Calculations on BaIr2Ni (R-3m, #166) with MACE-MPA-0 (machine-learned potential) yield a bulk modulus of 90 GPa.
With r²SCAN-L, we obtain for Ca2CuZn3 (R-3m, #166) a calculated band gap of 0.00 eV.
With HSE12, we obtain for CuS2Y (Cm, #8) a volume of 20.6 Å³/atom. As measured, CuS2Y (Pnma) has a volume of 21.06 Å³/atom (diffraction).
Calculations on Ag3TaSSe3 (R3m) (-2.25% biaxial strain in the (0001) plane, other dimensions held) with HLE17 yield a calculated smallest direct gap of 2.151 eV.
Calculations on Mo2TaTiW4 (P-4m2, #115) with PBEsol yield an elastic constant C33 of 450.8 GPa, an elastic constant C44 of 101.9 GPa, a Poisson's ratio (Hill average) of 0.316, a longitudinal speed of sound in a polycrystal of 5.258 km/s, a transverse speed of sound in a polycrystal of 2.725 km/s and an elastic Debye temperature of 362.7 K.
Calculations on Ag2O3 (Fdd2) with SevenNet-l3i5+D3(BJ) (machine-learned potential) (remark: without LO-TO splitting) yield a highest zone-center phonon frequency of 520 cm-1.
Calculations on C4SiTiV2 (P3m1, #156) (lattice fixed to that of TiMo2SiC4) with r²SCAN (remark: without LO-TO splitting) yield a highest zone-center phonon frequency of 669 cm-1.
Calculations on ScSbO4 (Cmmm) (-1.6% uniaxial strain along [010]) with PBEsol yield an energy relative to the unstrained cell of 3.081 meV/atom and a uniaxial stress, positive in tension of -4.908 GPa.
With HSE06, we obtain for molybdenum dinitride (P63/mmc, #194) (ε = +2.4% along [1-100], all other strain components zero) a calculated smallest direct gap of 1.473 eV.
With HSE06, we obtain for Ag3CuPd2Sn2 (Amm2) a calculated band gap of 0.00 eV.
Calculations on Cs5Rb3Te4 (Pm, #6) with HSE06 yield a calculated band gap of 2.53 eV.
With r²SCAN, we obtain for Mg4Nb2O9 (P63/m) a lowest optical phonon at the zone centre (negative if imaginary) of -142.5 cm⁻¹, a mean electronic relative permittivity of 3.648, a long-wavelength refractive index (mean over directions) of 1.910 and a birefringence (extraordinary less ordinary index) of -0.134.
With PBEsol, we obtain for ScAl5N6 (P-4m2) a bulk modulus of 190 GPa.
Calculations on MnP-type nickel monosilicide (+1% uniaxial deformation along [100]) with GFN1-xTB (tight binding) (remark: doubtful: it relaxed to a cell whose proportions differ from the given one's by over 8%) yield a volume of 13.9 Å³/atom. Measurements on unstrained NiSi (Pnma) find a volume of 12.09 Å³/atom (diffraction).
Calculations on Cd3MgSe3Te (P3m1, #156) with r²SCAN-L yield a hole mass (harmonic mean over directions) of 0.401 m_e.
With r²SCAN, we obtain for Ag2In2Se5TeZr2 (Pm, #6) a hole mass (harmonic mean over directions) of 0.451 m_e, a highest zone-centre vibration of the computed cell of 221.9 cm⁻¹ and an energy of mixing from AgInZrTe3 and AgInZrSe3 in the P21/m structure of 21.67 meV/atom.
With AM05, we obtain for InPd5 (P-62m, #189) a lowest optical phonon at the zone centre (negative if imaginary) of 86.31 cm⁻¹.
Calculations on MgBe3H4F4 (C2) with r²SCAN yield a density of 1.515 g/cm³, a mean distance to the nearest neighbour of 1.504 Å, a lattice constant a of 6.569 Å, a lattice constant b of 6.867 Å, a lattice constant c of 6.399 Å and a β of the conventional cell of 94.00 °.
Calculations on Na3Ag2AuF6 (C2/m) (-0.8% biaxial strain in the (001) plane) with MS-PBEl yield an energy relative to the unstrained cell of 0.534 meV/atom and a mean in-plane stress, positive in tension of -0.300 GPa.
Calculations on NbRh2Zn (Immm) with LDA yield a density of states within about 0.4 eV of the Fermi level of 0.786 states/eV per atom.
Calculations on Ga4S2SeTe (R3m, #160) with PET-MAD-S 1.6+D3(BJ) (machine-learned potential) yield a lowest optical phonon at the zone centre (negative if imaginary) of 20.92 cm⁻¹.
Calculations on TiO2-II (Pbcn) (-0.5% biaxial strain in the (001) plane) with HSE06 yield a calculated band gap of 4.18 eV. When TiO2 (Pbcn) is measured, the band gap is 3.18 eV (powder, nanostructure, valence-loss EELS and UV-VIS diffuse reflectance).
Calculations on C6Hf3NbTa2 (P-3m1, #164) with PET-OMAD-S (machine-learned potential) yield an elastic constant C44 of 204.8 GPa, a Poisson's ratio (Hill average) of 0.238, a longitudinal speed of sound in a polycrystal of 6.168 km/s, a transverse speed of sound in a polycrystal of 3.615 km/s and an elastic Debye temperature of 528.3 K.
With TPSS, we obtain for Pb3S4Sn (Amm2, #38) a calculated smallest direct gap of 1.073 eV.